r²SCAN predicts that As2 Cu1 Dy1 in P4/nmm, no. 129 has a mean atomic volume of 18.7 Å^3/atom. In experiments on As2 Cu1 Dy1 (P4/nmm), the volume is 18.57 Å³/atom (295 K, diffraction). r²SCAN gives Cu4 Ge1 Ni2 Sc2 in C2/m, no. 12 a mean atomic volume of 13.9 Å^3/atom. PBEsol predicts that Ge2 Mo2 Si8 W3 in C2/m, no. 12 has a mean atomic volume of 13.6 Å^3/atom. PBEsol gives Co1 Ru5 Sc6 in Immm, no. 71 a mean atomic volume of 15.7 Å^3/atom. BEEF-vdW gives La2 O7 Si2 in C2/m, no. 12 a mean atomic volume of 15.1 Å^3/atom. When La2 O7 Si2 (P-1) is measured, the volume is 13.17 Å³/atom (diffraction). r²SCAN gives Ta4W3Mo4 in C2/m a mean atomic volume of 16.4 Å^3/atom. PBEsol predicts that Ca3FeO in Pm-3m has a mean atomic volume of 21.1 Å^3/atom. MACE-MPA-0 (machine-learned potential) predicts that Ag1 Co4 Mn1 Te8 in F-43m, no. 216 has a mean atomic volume of 23.4 Å^3/atom. PBEsol gives Sc2Rh4Pt2B in I4/mmm a mean atomic volume of 14.1 Å^3/atom. PBEsol gives Al2 Ni1 Ru2 Ti1 in P4mm, no. 99 a mean atomic volume of 13.1 Å^3/atom. MS0 predicts that O4 Sb1 Ta1 in Cmc2_1, no. 36 has a mean atomic volume of 14.0 Å^3/atom. When O4 Sb1 Ta1 (Pnna) is measured, the volume is 13.37 Å³/atom (diffraction). PBEsol gives MgYNi2Ga2 in P-3m1 a mean atomic volume of 16.2 Å^3/atom. PBEsol predicts that Pt2NiAgAl6 in P3m1 has a mean atomic volume of 15.6 Å^3/atom. PBEsol gives Cd4 Hg1 Se5 in I-4m2, no. 119 a mean atomic volume of 28.3 Å^3/atom. BEEF-vdW gives InGaTe3 in Cmc21 a mean atomic volume of 35.3 Å^3/atom. PET-OMat-S (machine-learned potential) predicts that Ca4 Mg1 in I4/m, no. 87 has a mean atomic volume of 38.0 Å^3/atom.